Simulation summary

When Sr₂SeSO₂ in Cm, No. 8 is calculated with vdW-DF-C09 (remark: doubtful: the cells may differ in a second way, such as a distortion that only some of them made, so their differences needn't come from the stated change), the calculated E$_{g}$ is 0.96 eV.
We ran GGA-PBEsol on tetragonal TiNbCu$_{3}$ in I4mm ([110]–[001] shear strain: +1.5%) and found that its N(E) within ~0.2 eV of E$_{F}$ is 0.606 states/eV per atom, its spin polarisation in the vicinity of the Fermi level is 0.38 %, its largest atomic spin magnetic moment is 0.186 μ_B, its E$_{strained}$ − E$_{unstrained}$ is 0.775 meV/atom and its shear stress σ$_{s}$ is 1.202 GPa.
When cubic MgAuF$_{3}$ in Pm-3m is calculated with GGA-PBEsol, the formation enthalpy is -2.10 eV per atom.
When monoclinic cesium dihydrogen phosphate in P2$_{1}$/m (biaxially strained by -1.5% in the (001) plane) is calculated with GGA-PBE, the lattice parameter a is 4.880 Å, the lattice parameter b is 6.354 Å, the lattice parameter c is 8.091 Å, the D$_{calc}$ is 3.161 g/cm³, the average nearest-neighbour interatomic distance is 1.479 Å and the shortest O nearest-neighbour distance is 1.028 Å. In the lab, CsH2PO4 (P21/m) shows a = 7.912, b = 6.383, c = 4.88 Å (X-ray diffraction, on the paper's own axes). In the lab, unstrained CsH2PO4 (P21/m) shows a density of 3.304 g/cm³ (298 K).
We ran r²SCAN on tetragonal potassium tetrafluoroiodate in I4/mcm and found that its formation enthalpy is -2.11 eV per atom.
We ran LDA on Li2SO3 in Cc and found that its average S-site bond length (3 nearest neighbors) is 1.539 Å.
When a sheet of tin dioxide is calculated with r²SCAN, the average nearest-neighbour interatomic distance is 2.086 Å, the out-of-plane distance between the outermost atoms is 1.974 Å, the lattice parameter a is 3.183 Å and the average O-site bond length (3 nearest neighbors) is 2.086 Å.
We ran GGA-PBE on ZrGeSiO6 in P2 (remark: doubtful) and found that its directionally averaged hole effective mass (harmonic mean) is 2.692 m_e.